{"formula": "trigonal HfTa3CN3", "sg": "P3m1", "xc": "WC", "remark": "doubtful: it includes the strain energy of another functional's geometry", "heat of formation [eV per atom]": -1.2}
{"formula": "tetragonal ScZrIn6", "sg": "P4/mmm", "xc": "r2SCAN", "phonon contribution to the basal-plane electrical resistivity at 300 K [μΩ cm]": 19.49, "300 K lattice-scattering resistivity along c [μΩ cm]": 16.47, "λ": 0.392, "electron mean free path λ (300 K) [nm]": 9.452}
{"formula": "2H-BaNiO3", "sg": "P6_3/mmc", "case": "-3% uniaxial strain along [0001]", "xc": "HISS+SOC", "computed band gap Eg [eV]": 3.9}
{"formula": "LaCu2BiO2Se2", "sg": "P4mm", "case": "+1% biaxial strain in the (100) plane", "xc": "r2SCAN", "remark": "without LO-TO splitting", "highest phonon wavenumber at q = 0 (without LO–TO splitting) [cm^-1]": 426}
{"formula": "Nb5Ga", "sg": "P2/m", "case": "-0.75% uniaxial strain along [100]", "xc": "r²SCAN+D3(BJ)", "average volume per atom [Å³ per atom]": 17}
{"formula": "In4GeP2S", "sg": "I-42m", "xc": "PBEsol", "heat of formation [eV per atom]": -0.2}
{"formula": "MnSb2", "sg": "I4/mcm", "xc": "HISS", "remark": "without LO-TO splitting", "highest phonon wavenumber at q = 0 (without LO–TO splitting) [cm^-1]": 189}
{"formula": "orthorhombic Y2Ga3N5", "sg": "Imm2", "xc": "r2SCAN", "heat of formation [eV per atom]": -1.0}
{"formula": "monoclinic Ta2NbCN2", "sg": "Pm", "xc": "HISS+SOC", "near-Fermi-level density of states (DOS, window half-width ≈ 0.2 eV) [states/eV per atom]": 0.162}
{"formula": "monoclinic Rb5TlC2O6F2", "sg": "Pm", "xc": "r2SCAN", "remark": "doubtful", "harmonic mean of the directional hole effective masses [m0]": 6.504}
{"formula": "orthorhombic CsCdCuSe2", "sg": "Cmme", "xc": "DD-RSH-CAM", "computed smallest valence-to-conduction band gap at the same k-point [eV]": 3.853}
{"formula": "tetragonal SrCa2Zn", "sg": "P4/mmm", "xc": "HSE12s", "θD from elastic constants [K]": 210.3}
{"formula": "AgPbSeI", "sg": "R3m", "xc": "PBEsol", "electron effective mass [m0]": 0.29}
{"formula": "trigonal In2Ga2NSb3", "sg": "P3m1", "case": "+2.4% shear strain between [11-20] and [0001]", "xc": "r2SCAN", "computed band gap Eg [eV]": 0.0}
{"formula": "monoclinic InAlSe3", "sg": "C2/m", "case": "at 6 GPa", "xc": "vdW-DF-cx", "average volume per atom [Å³ per atom]": 23}
{"formula": "monoclinic Zn2HfO4", "sg": "C2/m", "case": "+1% biaxial strain in the (010) plane, other dimensions held", "xc": "r2SCAN", "frequency of the lowest Γ-point optical mode (negative values denote imaginary frequencies) [cm^-1]": 85.89}
{"formula": "tetragonal ordered Sc0.2Ga0.8N", "sg": "I4/m", "xc": "HSE06", "remark": "without LO-TO splitting", "highest phonon wavenumber at q = 0 (without LO–TO splitting) [cm^-1]": 667}
{"formula": "cubic AlN", "sg": "F-43m", "xc": "HSE03", "computed smallest valence-to-conduction band gap at the same k-point [eV]": 5.337, "expt.": "AlN (F-43m): smallest direct gap 5.93 eV (film, spectroscopic ellipsometry)"}
{"formula": "tetragonal LiSr2NS", "sg": "P4/mmm", "xc": "PBEsol", "remark": "doubtful: the gap is so narrow that the bands may be inverted", "harmonic mean of the directional hole effective masses [m0]": 0.739}
{"formula": "tetragonal Ca10CuAg", "sg": "I4/mmm", "case": "+2.4% biaxial strain in the (110) plane, other dimensions held", "xc": "HSE06", "near-Fermi-level density of states (DOS, window half-width ≈ 0.4 eV) [states/eV per atom]": 0.833, "elastic strain energy [meV/atom]": 6.667, "avg. in-plane stress (+ = tension) [GPa]": 1.090}
{"formula": "rhombohedral Cu2YBiO6", "sg": "R3", "xc": "r2SCAN", "remark": "doubtful", "net spin moment [μ_B/atom]": 0.0}
{"formula": "monoclinic ScVO4", "sg": "P2/c", "case": "at 6 GPa", "xc": "r2SCAN", "first-shell O bond distance (max.) [Å]": 1.855, "ΔV/V0 [%]": -3.483}
{"formula": "tetragonal NiPdZn2As2", "sg": "P-4m2", "case": "+0.75% uniaxial strain along [100]", "xc": "PET-OMat-S (machine-learned potential)", "elastic strain energy [meV/atom]": 0.205, "uniaxial tensile stress (negative in compression) [GPa]": 0.541}
{"formula": "rhombohedral ordered Hg0.4Zn0.6S0.2Se0.8", "sg": "R3m", "xc": "Stillinger-Weber (force field)", "remark": "without LO-TO splitting", "highest phonon wavenumber at q = 0 (without LO–TO splitting) [cm^-1]": 408}
{"formula": "SrZn2", "sg": "I41/amd", "xc": "PBEsol", "electrical resistivity at 300 K [μΩ cm]": 29}
{"formula": "monoclinic ordered Hg0.25Zn0.5Cd0.25S0.25Se0.75", "sg": "Cm", "xc": "PET-OMat-S (machine-learned potential)", "frequency of the lowest Γ-point optical mode (negative values denote imaginary frequencies) [cm^-1]": 27.34}
{"formula": "tetragonal Cs2SeF4Cl2", "sg": "I4/m", "xc": "r2SCAN", "average volume per atom [Å³ per atom]": 29}
{"formula": "Ti", "sg": "P6/mmm", "xc": "MEAM (force field)", "remark": "without LO-TO splitting", "highest phonon wavenumber at q = 0 (without LO–TO splitting) [cm^-1]": 253}
{"formula": "Hf2Ge", "sg": "I4/mcm", "case": "+3% shear strain between [001] and [110]", "xc": "HSE06", "frequency of the lowest Γ-point optical mode (negative values denote imaginary frequencies) [cm^-1]": 79.45}
{"formula": "orthorhombic In2Al2NAs3", "sg": "Amm2", "xc": "LDA", "near-Fermi-level density of states (DOS, window half-width ≈ 0.2 eV) [states/eV per atom]": 0.137}
{"formula": "orthorhombic Lu2Mn3NiSn4", "sg": "C222", "case": "on the lattice of Lu2Mn3NiGe4", "xc": "PBEsol", "net spin moment [μ_B/atom]": 0.5}
{"formula": "xenotime YPO4", "xc": "HSE06+BSE", "binding energy Eb of the lowest-energy direct exciton [eV]": 0.981, "spectral position of the lowest-energy bright exciton [eV]": 7.146, "589 nm refractive index with excitonic contributions included": 1.829, "expt.": "refractive index 1.72"}